DFT results

[DFT (LDA)] trigonal Li₂RuBr₆ (lithium ruthenium bromide) (No. 162): calculated energy gap = 0.00 eV
[DFT-HSE06] tetragonal RbMoPO₅Cl(100) (No. 129), 12.9 Å thick: calculated energy gap = 2.64 eV
[LAK] YScAlIn3Te6 (C2): calculated energy gap = 0.00 eV
[DFT-HSE06] orthorhombic Rb₂CuCl₂Br₂ (No. 64) (remark: doubtful): calculated energy gap = 1.85 eV; vs expt.: optical gap 1.88 eV (powder, called the band gap by the source)
[BLYP] orthorhombic Ti₄Fe₂Ir₄Pd₂Zn₃Ga (No. 42): calculated energy gap = 0.00 eV
[DFT-HSE06] CaMnSb2 (P4/nmm), (101) surface, 7.9 Å film (remark: not the ground state): calculated energy gap = 0.00 eV
[rVV10] monoclinic Bi₃InSb₂Te₉ (No. 8) (remark: doubtful: the gap is so narrow that the bands may be crossed or inverted): calculated energy gap = 0.10 eV
[HSE12] MgCd4O5 (I4/m): calculated energy gap = 1.77 eV